orthorhombic Ba2ZrTiO6 [Amm2], +3% biaxial strain in the (001) plane / rigid-ion Morse (force field) (remark: doubtful) / E_strained − E_unstrained: 24.28 meV/atom / direction-averaged in-plane stress σip (positive for tension): 8.963 GPa
RbMo2O6 [Fd-3m] / DFT (LDA) / calculated density: 4.699 g/cm³ / mean nearest-neighbour distance: 2.048 Å / length of lattice vector a: 10.18 Å / mean Mo-site bond distance (CN = 6): 1.904 Å
Sc2Se2Te, sheet, +2.4% biaxial strain in its plane / PBE+SOC / average electron effective mass: 0.96 m_e
orthorhombic TiNbO4 [Cmmm] / DFT-PBE / density of states within about 0.2 eV of the Fermi energy: 0.596 states/eV per atom / ΔE relative to P-421m: -2.31 meV/atom
PbSi5C6 [P3m1] / RPBE (remark: doubtful: the gap is so narrow that the bands may be crossed or inverted) / calculated energy band gap: 0.12 eV
CdPbSSe [P3m1] / revPBE / average electron effective mass: 0.29 m_e
orthorhombic HfNbSi2 [Immm] / DFT-r2SCAN / mean atomic volume: 16.6 Å^3/atom
tetragonal CdZn4Se5 [I-4m2] / DFT-PBE / harmonic mean of the directional hole effective masses: 0.201 m_e
monoclinic Cu2InAlO4 [C2/m], +1% biaxial strain in the (001) plane, other dimensions held / SevenNet-0 (machine-learned potential) / lowest optical phonon frequency at Γ (imaginary shown as negative): 100.0 cm⁻¹
cubic ZnCr2S4 [Fd-3m], on the lattice of CdCr2S4 / DFT-PBE / magnetic moment: 0.86 Bohr magnetons per atom [experiment: unstrained ZnCr2S4 (Fd-3m): saturation moment per atom = 0.8571 μB (single crystal, in a saturating field, 1.5 K, pulsed-field magnetisation)]
trigonal Cd5ZnS3Se3 [P3m1] / Stillinger-Weber (force field) / mean atomic volume: 25.4 Å^3/atom
TiSn2S3Se3 [P3m1], +2.4% biaxial strain in the (0001) plane, other dimensions held / r2SCAN+rVV10 (remark: doubtful) / average electron effective mass: 0.43 m_e